Computed values

Crystal & Symmetry & Case & Method & Remark & Maximum zone-center phonon frequency (no LO-TO splitting) [1/cm] & expt. \\
\hline
ordered In$_{0.5}$Ga$_{0.5}$As & P3m1, #156 & - & PBEsol & without LO-TO splitting & 248 & - \\
WS$_{2}$ (tungsten disulfide) & P6$_{3}$/mmc, #194 & +2% strain along [11$\bar{2}$0], no Poisson relaxation & GFN1-xTB (tight binding) & without LO-TO splitting & 444 & unstrained WS2 (P63/mmc): highest zone-centre phonon = 438.3 cm⁻¹ (powder, 300 K, infrared reflectance) \\